DFT results

Ga2AlSb3 in I-4m2, #119
functional: MACE-MPA-0 (machine-learned potential)
polycrystalline shear modulus in the Voigt-Reuss-Hill approximation: 25.60 GPa
Young's modulus (Voigt–Reuss–Hill average): 65.70 GPa
elastic stiffness coefficient c11: 91.93 GPa
elastic stiffness coefficient c12: 20.36 GPa
elastic stiffness coefficient c13: 39.73 GPa
elastic stiffness coefficient c33: 71.01 GPa

YAlGa2N4 in I-4, #82
functional: PET-OMat-S+D3(BJ) (machine-learned potential)
polycrystalline shear modulus in the Voigt-Reuss-Hill approximation: 59.73 GPa
Young's modulus (Voigt–Reuss–Hill average): 159.1 GPa
elastic stiffness coefficient c11: 227.8 GPa
elastic stiffness coefficient c12: 126.8 GPa
elastic stiffness coefficient c13: 134.6 GPa
elastic stiffness coefficient c33: 182.4 GPa

TiMo5N6 in C2/m
functional: PET-OMAD-S (machine-learned potential)
polycrystalline shear modulus in the Voigt-Reuss-Hill approximation: 202.6 GPa
Young's modulus (Voigt–Reuss–Hill average): 504.7 GPa
Poisson's ratio (Hill): 0.246
isotropic aggregate VP: 8.309 km s⁻¹
aggregate shear-wave velocity VS: 4.825 km s⁻¹
θD^el: 746.7 K

Ga2AlP2Sb in Imm2, #44
functional: PET-MAD-S 1.6 (machine-learned potential)
polycrystalline shear modulus in the Voigt-Reuss-Hill approximation: 40.07 GPa
Young's modulus (Voigt–Reuss–Hill average): 100.3 GPa

BaNb2P2O11 in R-3m
functional: PET-OMat-S+D3(BJ) (machine-learned potential)
polycrystalline shear modulus in the Voigt-Reuss-Hill approximation: 49.45 GPa
Young's modulus (Voigt–Reuss–Hill average): 123.0 GPa
elastic stiffness coefficient c11: 185.5 GPa
elastic stiffness coefficient c12: 68.72 GPa
elastic stiffness coefficient c13: 40.82 GPa
elastic stiffness coefficient c33: 96.36 GPa

Mg3Zn2CdSe6 in P31m, #157
functional: r2SCAN+D4
polycrystalline shear modulus in the Voigt-Reuss-Hill approximation: 19.51 GPa
Young's modulus (Voigt–Reuss–Hill average): 52.42 GPa
elastic stiffness coefficient c11: 84.05 GPa
elastic stiffness coefficient c12: 45.71 GPa
elastic stiffness coefficient c13: 37.35 GPa

gallium phosphide in R-3m, #166
functional: MACE-MPA-0 (machine-learned potential)
polycrystalline shear modulus in the Voigt-Reuss-Hill approximation: 40.45 GPa
Young's modulus (Voigt–Reuss–Hill average): 104.6 GPa
total energy per atom referenced to the zinc-blende (B3) structure: 125.2 meV/atom
Poisson's ratio (Hill): 0.293
empirical-model Hv: 6.108 GPa
isotropic aggregate VP: 5.842 km s⁻¹
experiment: GaP (F-43m): shear modulus = 56.5 GPa, Young's modulus = 139 GPa (polycrystal, 298 K), Knoop hardness = 9.5 GPa, longitudinal speed of sound = 6.3 km/s; GaP (zincblende, F-43m): Poisson's ratio = 0.307

Ti2HfCN2 in I4/mmm, #139
functional: MACE-MPA-0 (machine-learned potential)
polycrystalline shear modulus in the Voigt-Reuss-Hill approximation: 181.4 GPa
Young's modulus (Voigt–Reuss–Hill average): 444.8 GPa
elastic stiffness coefficient c11: 512.0 GPa
elastic stiffness coefficient c12: 170.3 GPa
elastic stiffness coefficient c13: 122.3 GPa
elastic stiffness coefficient c33: 578.1 GPa

ordered In0.5Al1.5NP in Pm, #6
functional: PET-OMat-S (machine-learned potential)
polycrystalline shear modulus in the Voigt-Reuss-Hill approximation: 55.98 GPa
Young's modulus (Voigt–Reuss–Hill average): 143.2 GPa
Poisson's ratio (Hill): 0.279
empirical-model Hv: 8.453 GPa
isotropic aggregate VP: 7.069 km s⁻¹
aggregate shear-wave velocity VS: 3.917 km s⁻¹

B2 MnNi in Pm-3m
functional: CHGNet 0.3.0 (machine-learned potential)
polycrystalline shear modulus in the Voigt-Reuss-Hill approximation: 26.74 GPa
Young's modulus (Voigt–Reuss–Hill average): 75.52 GPa
elastic stiffness coefficient c11: 159.5 GPa
elastic stiffness coefficient c12: 135.4 GPa
elastic stiffness coefficient c44: 45.12 GPa
Poisson's ratio (Hill): 0.412

LaScB2O6 in R-3, #148
functional: MACE-MPA-0 (machine-learned potential)
polycrystalline shear modulus in the Voigt-Reuss-Hill approximation: 46.83 GPa
Young's modulus (Voigt–Reuss–Hill average): 125.2 GPa
elastic stiffness coefficient c11: 235.2 GPa
elastic stiffness coefficient c12: 103.1 GPa
elastic stiffness coefficient c13: 87.66 GPa
elastic stiffness coefficient c33: 154.4 GPa

yttrium niobate in Imm2, #44
functional: SevenNet-0 (machine-learned potential)
polycrystalline shear modulus in the Voigt-Reuss-Hill approximation: 15.63 GPa
Young's modulus (Voigt–Reuss–Hill average): 44.38 GPa
Poisson's ratio (Hill): 0.420
isotropic aggregate VP: 6.148 km s⁻¹
aggregate shear-wave velocity VS: 2.287 km s⁻¹
θD^el: 272.7 K

MnFeB8 in P2/m, #10
functional: MACE-MPA-0 (machine-learned potential)
polycrystalline shear modulus in the Voigt-Reuss-Hill approximation: 193.2 GPa
Young's modulus (Voigt–Reuss–Hill average): 457.5 GPa

ordered ZnSe0.75Te0.25 in P3m1, #156
functional: Stillinger-Weber (force field)
polycrystalline shear modulus in the Voigt-Reuss-Hill approximation: 31.91 GPa
Young's modulus (Voigt–Reuss–Hill average): 83.96 GPa
elastic stiffness coefficient c11: 139.9 GPa
elastic stiffness coefficient c12: 64.27 GPa
elastic stiffness coefficient c13: 45.63 GPa
elastic stiffness coefficient c33: 104.3 GPa

ordered Ta0.5Nb0.5As in Imm2, #44
functional: GGA-PBEsol
polycrystalline shear modulus in the Voigt-Reuss-Hill approximation: 96.16 GPa
Young's modulus (Voigt–Reuss–Hill average): 245.7 GPa
Poisson's ratio (Hill): 0.278
isotropic aggregate VP: 5.515 km s⁻¹
aggregate shear-wave velocity VS: 3.060 km s⁻¹
θD^el: 393.7 K

RhCuAl2 in P4/mmm
functional: MACE-MPA-0 (machine-learned potential)
polycrystalline shear modulus in the Voigt-Reuss-Hill approximation: 64.84 GPa
Young's modulus (Voigt–Reuss–Hill average): 170.2 GPa
elastic stiffness coefficient c11: 195.2 GPa
elastic stiffness coefficient c12: 126.5 GPa
elastic stiffness coefficient c13: 124.1 GPa
elastic stiffness coefficient c33: 222.7 GPa

Mo3WS8 in Imm2
functional: PET-OMat-S+D3(BJ) (machine-learned potential)
polycrystalline shear modulus in the Voigt-Reuss-Hill approximation: 36.70 GPa
Young's modulus (Voigt–Reuss–Hill average): 91.25 GPa
Poisson's ratio (Hill): 0.243

TaSbO5 in Amm2, #38
functional: SevenNet-l3i5 (machine-learned potential)
polycrystalline shear modulus in the Voigt-Reuss-Hill approximation: 65.03 GPa
Young's modulus (Voigt–Reuss–Hill average): 173.9 GPa
Poisson's ratio (Hill): 0.337
isotropic aggregate VP: 6.415 km s⁻¹
aggregate shear-wave velocity VS: 3.183 km s⁻¹
θD^el: 439.8 K

TaGaB4 in Pmmm, #47
functional: MACE-MPA-0 (machine-learned potential)
remark: doubtful: it relaxed to a cell whose proportions differ from the given one's by over 8%
polycrystalline shear modulus in the Voigt-Reuss-Hill approximation: 79.23 GPa
Young's modulus (Voigt–Reuss–Hill average): 216.1 GPa

Nb2Cd3As4 in P-43m, #215
functional: MACE-MPA-0 (machine-learned potential)
polycrystalline shear modulus in the Voigt-Reuss-Hill approximation: 16.96 GPa
Young's modulus (Voigt–Reuss–Hill average): 46.41 GPa
elastic stiffness coefficient c11: 81.91 GPa
elastic stiffness coefficient c12: 47.29 GPa
elastic stiffness coefficient c44: 16.72 GPa
Poisson's ratio (Hill): 0.368

Cs2HgSe in Pm-3m, #221
functional: MACE-MPA-0 (machine-learned potential)
polycrystalline shear modulus in the Voigt-Reuss-Hill approximation: 3.89 GPa
Young's modulus (Voigt–Reuss–Hill average): 9.94 GPa
maximum zone-centre vibrational frequency of the computational cell: 125.7 cm-1
energy relative to the Fm-3m ordering: 28.29 meV/atom

VGeSi in P4mm, #99
functional: MACE-MPA-0 (machine-learned potential)
polycrystalline shear modulus in the Voigt-Reuss-Hill approximation: 96.99 GPa
Young's modulus (Voigt–Reuss–Hill average): 238.0 GPa
elastic stiffness coefficient c11: 227.3 GPa
elastic stiffness coefficient c12: 107.4 GPa
elastic stiffness coefficient c13: 84.89 GPa
elastic stiffness coefficient c33: 304.8 GPa

2H-Si0.5Ge0.5
functional: MACE-MPA-0 (machine-learned potential)
polycrystalline shear modulus in the Voigt-Reuss-Hill approximation: 46.43 GPa
Young's modulus (Voigt–Reuss–Hill average): 116.0 GPa
energy relative to the P-3m1 phase: 3.15 meV/atom
Poisson's ratio (Hill): 0.249
empirical-model Hv: 7.012 GPa
isotropic aggregate VP: 6.032 km s⁻¹

InGa2AlO6 in R3
functional: SevenNet-0 (machine-learned potential)
polycrystalline shear modulus in the Voigt-Reuss-Hill approximation: 75.89 GPa
Young's modulus (Voigt–Reuss–Hill average): 200.2 GPa
elastic stiffness coefficient c11: 324.2 GPa
elastic stiffness coefficient c12: 156.6 GPa
elastic stiffness coefficient c13: 110.0 GPa
elastic stiffness coefficient c33: 275.2 GPa

ordered Sn1.5Ge1.5N4 in P-6, #174
functional: PET-OMAD-S+D3(BJ) (machine-learned potential)
polycrystalline shear modulus in the Voigt-Reuss-Hill approximation: 56.06 GPa
Young's modulus (Voigt–Reuss–Hill average): 141.3 GPa
elastic stiffness coefficient c11: 160.6 GPa
elastic stiffness coefficient c12: 73.47 GPa
elastic stiffness coefficient c13: 37.54 GPa
elastic stiffness coefficient c33: 277.9 GPa

open-framework silicon (Si24)
functional: MACE-MPA-0 (machine-learned potential)
polycrystalline shear modulus in the Voigt-Reuss-Hill approximation: 41.20 GPa
Young's modulus (Voigt–Reuss–Hill average): 103.9 GPa
total energy with respect to the diamond structure: 102.6 meV/atom
Poisson's ratio (Hill): 0.261
empirical-model Hv: 6.221 GPa
isotropic aggregate VP: 7.704 km s⁻¹
experiment: Si (Fd-3m): shear modulus = 64.1 GPa, Young's modulus = 160 GPa (300 K, nominal value), Poisson's ratio = 0.223 (isotropic average of measured elastic constants), microindentation hardness = 1150 kgf/mm², longitudinal speed of sound = 8.4 km/s (298 K)

W4CoP in P4/mcc
functional: MACE-MPA-0 (machine-learned potential)
polycrystalline shear modulus in the Voigt-Reuss-Hill approximation: 106.8 GPa
Young's modulus (Voigt–Reuss–Hill average): 283.8 GPa
elastic stiffness coefficient c11: 424.3 GPa
elastic stiffness coefficient c12: 244.0 GPa
elastic stiffness coefficient c13: 201.2 GPa
elastic stiffness coefficient c33: 358.7 GPa

WMoS2Se2 in P-6m2
functional: PET-OMAD-S+D3(BJ) (machine-learned potential)
polycrystalline shear modulus in the Voigt-Reuss-Hill approximation: 51.74 GPa
Young's modulus (Voigt–Reuss–Hill average): 127.5 GPa
elastic stiffness coefficient c11: 228.9 GPa
elastic stiffness coefficient c12: 57.86 GPa
elastic stiffness coefficient c13: 24.98 GPa
elastic stiffness coefficient c33: 103.3 GPa

rock-salt silicon carbide in Fm-3m, #225
functional: PET-OMat-S (machine-learned potential)
polycrystalline shear modulus in the Voigt-Reuss-Hill approximation: 243.7 GPa
Young's modulus (Voigt–Reuss–Hill average): 559.5 GPa
energy relative to the R-3m phase: 454.9 meV/atom
Poisson's ratio (Hill): 0.148
isotropic aggregate VP: 12.18 km s⁻¹
aggregate shear-wave velocity VS: 7.825 km s⁻¹
experiment: SiC (phase not stated): shear modulus = 165 GPa, Young's modulus = 430 GPa (bulk value), Poisson's ratio = 0.19 (bulk value), longitudinal speed of sound = 12000 m/s (ceramic, sintered), transverse speed of sound = 7750 m/s (ceramic, ultrasonic pulse-echo)

ZnScAlO4 in Imma, #74
functional: r²SCAN
polycrystalline shear modulus in the Voigt-Reuss-Hill approximation: 90.74 GPa
Young's modulus (Voigt–Reuss–Hill average): 233.2 GPa
Poisson's ratio (Hill): 0.285
isotropic aggregate VP: 8.199 km s⁻¹
aggregate shear-wave velocity VS: 4.495 km s⁻¹

ordered AlP0.75As0.25 in Cm, #8
functional: GFN1-xTB (tight binding)
polycrystalline shear modulus in the Voigt-Reuss-Hill approximation: 35.96 GPa
Young's modulus (Voigt–Reuss–Hill average): 92.02 GPa
Poisson's ratio (Hill): 0.279
empirical-model Hv: 5.431 GPa
isotropic aggregate VP: 6.631 km s⁻¹
aggregate shear-wave velocity VS: 3.670 km s⁻¹

wurtzite cadmium oxide in P63mc, #186
functional: GGA-PBEsol
polycrystalline shear modulus in the Voigt-Reuss-Hill approximation: 16.00 GPa
Young's modulus (Voigt–Reuss–Hill average): 45.66 GPa
elastic stiffness coefficient c11: 138.9 GPa
elastic stiffness coefficient c12: 107.1 GPa
elastic stiffness coefficient c13: 92.61 GPa
elastic stiffness coefficient c33: 103.5 GPa